{"compound": "cubic perovskite BaMoO3", "space_group": "Pm-3m", "system": "substitutional Br impurity at the O site, 1 in every 24 substituted", "method": "MS1", "remark": "doubtful: it includes the strain energy of another functional's geometry", "energy of substitution [eV]": 6.27}
{"compound": "InHBr (010) surface", "space_group": "C2/m", "system": "thickness t = 13.1 Å", "method": "LDA", "remark": "doubtful: it includes the strain energy of another functional's geometry", "specific surface energy [J/m^2]": 0.17}
{"compound": "Sr2AgCu3As4", "space_group": "P-4m2", "method": "HISS", "density of electronic states g(E) within roughly 0.4 eV on either side of the Fermi level [states/eV per atom]": 0.259}
{"compound": "YGeS", "space_group": "I4/mmm", "method": "PET-OMat-S (machine-learned potential)", "bulk modulus K [GPa]": 73}
{"compound": "MnGaGe", "space_group": "I4/mmm", "method": "MACE-MPA-0 (machine-learned potential)", "ΔHf [eV/atom]": -0.16}
{"compound": "MgPdCuO4", "space_group": "Imma", "method": "LDA", "remark": "doubtful: the moment doesn't fit the electron count, so bands are partly filled on this k-mesh", "largest local spin magnetic moment μ_spin [μB]": 0.499}
{"compound": "VPd3", "space_group": "P63/mmc", "system": "(0001) surface, 4.4 Å film", "method": "PBEsol", "remark": "doubtful", "workfunction [eV]": 5.17}
{"compound": "LaN2", "space_group": "C2/c", "method": "MACE-MPA-0 (machine-learned potential)", "ΔHf [eV/atom]": -0.94}
{"compound": "LiNbO3-type lithium tantalate", "system": "substitutional Te impurity at the Ta site, 7.14% Te-doped", "method": "HSE06", "computed width of the largest electronic gap close to EF [eV]": 2.954, "computed E_LUMO − E_HOMO [eV]": 1.174, "total spin moment ms of the cell [μB]": 1, "largest local spin magnetic moment μ_spin [μB]": 0.174, "lab value": "undoped LiTaO3 (R3c): band gap = 4.5 eV (UV absorption edge)"}
{"compound": "K2VBr6", "system": "(111)-cut slab, around 12 Å in thickness, indices relative to the ordered structure's axes, outermost K exchanged for Ag", "method": "HSE06", "ionization energy [eV]": 7.12}
{"compound": "cotunnite HfO2", "space_group": "Pnma", "system": "Gd substituting for Hf, 12.5% Gd", "method": "PBEsol+SOC", "remark": "doubtful", "total spin moment ms of the cell [μB]": 6.364, "largest local spin magnetic moment μ_spin [μB]": 6.695, "largest absolute orbital contribution to an atom's magnetic moment [μB]": 0.011}
{"compound": "ordered Mg0.2Zn0.8S0.8Se0.2", "space_group": "Imm2", "method": "MACE-MPA-0 (machine-learned potential)", "average volume per atom [Å^3/atom]": 21.5}
{"compound": "ZrTa2Si2", "space_group": "P4/mbm", "method": "r2SCAN", "density of electronic states g(E) within roughly 0.4 eV on either side of the Fermi level [states/eV per atom]": 0.288}
{"compound": "ordered In0.75Ga0.25N", "space_group": "I-42m", "method": "vdW-DF3-opt1", "computed E_LUMO − E_HOMO [eV]": 0.000}
{"compound": "CaIr2Zn4", "space_group": "I4/mmm", "system": "(101) surface, 12.3 Å film", "method": "LDA", "remark": "doubtful: it includes the strain energy of another functional's geometry", "specific surface energy [J/m^2]": 2.22}
{"compound": "InSnSb", "space_group": "P63mc", "method": "r2SCAN", "bulk modulus K [GPa]": 34}
{"compound": "Ag6InAl", "space_group": "R-3", "method": "r2SCAN", "density of electronic states g(E) within roughly 0.2 eV on either side of the Fermi level [states/eV per atom]": 0.231}
{"compound": "KNa2AsS4", "space_group": "I-42m", "system": "neutral As-on-Na antisite, 32-atom cell", "method": "r2SCAN", "mean outward relaxation of the nearest neighbours around the defect [Å]": -0.127, "greatest distance moved by any host atom [Å]": 0.368}
{"compound": "Ge4SiC", "space_group": "I-4m2", "system": "neutral Si interstitial, 30-atom cell", "method": "AM05", "density of electronic states g(E) within roughly 0.4 eV on either side of the Fermi level [states/eV per atom]": 0.076}
{"compound": "Cu3AgCd2Ge2S2Te6", "space_group": "P1", "method": "MACE-MPA-0 (machine-learned potential)", "polycrystalline shear wave velocity [km/s]": 1.638, "elastic-constant Debye temperature TD [K]": 180.2}
{"compound": "chalcopyrite silver aluminum sulfide", "system": "substitutional Fe impurity at the Ag site, 1 in every 8 substituted", "method": "PBEsol", "total spin moment ms of the cell [μB]": 3, "largest local spin magnetic moment μ_spin [μB]": 2.577}
{"compound": "Mg2Sc2Au3Zn", "space_group": "P-4m2", "system": "substitutional In impurity at the Mg site, 1 in every 8 substituted", "method": "HSE06", "remark": "doubtful: it includes the strain energy of another functional's geometry", "energy of substitution [eV]": 0.10}
{"compound": "Ra2PdO3 (001) surface", "space_group": "Immm", "system": "thickness t = 20.2 Å", "method": "HSE12s", "remark": "doubtful: this k-mesh is coarse for a metal", "ionization energy [eV]": 3.14}
{"compound": "tetradymite-type Bi2Te2Se", "space_group": "R-3m", "system": "Zr substituting for Bi, 1 in 14", "method": "HSE06+D3(BJ)", "remark": "doubtful: it includes the strain energy of another functional's geometry", "energy of substitution [eV]": -1.80}
{"compound": "CrPd2Au6 (010) surface", "space_group": "C2/m", "system": "thickness t = 6.0 Å", "method": "PBEsol", "remark": "not the ground state", "computed band gap [eV]": 0.00}
{"compound": "TaTe2H", "space_group": "R3m", "system": "substitutional Br impurity at the Te site (site 2 of 2), 1 in every 32 substituted", "method": "optPBE-vdW", "remark": "doubtful", "energy of substitution [eV]": 0.35}
{"compound": "YZr2Ga (110) surface", "space_group": "Cmcm", "system": "thickness t = 12.5 Å", "method": "LDA", "remark": "doubtful: it includes the strain energy of another functional's geometry", "specific surface energy [J/m^2]": 1.70}
{"compound": "Al2GaS3", "space_group": "C2/m", "method": "r2SCAN", "computed band gap [eV]": 2.06}
{"compound": "FePdP (100) surface", "space_group": "P4/nmm", "system": "thickness t = 9.0 Å", "method": "HSE06", "magnetization M [μB per atom]": 0.76}
{"compound": "ZrS2Br2", "system": "substitutional Sb impurity at the S site (site 1 of 2) in a sheet, 8.33% Sb-doped", "method": "WC", "total spin moment ms of the cell [μB]": 1, "largest local spin magnetic moment μ_spin [μB]": 0.462}
{"compound": "AgBS2", "space_group": "P21", "method": "PBEsol", "remark": "without LO-TO splitting", "highest Γ-point phonon frequency [cm⁻¹]": 886}
{"compound": "U2PtC2 (110) surface", "space_group": "I4/mmm", "system": "thickness t = 9.8 Å", "method": "PBEsol", "workfunction [eV]": 2.85}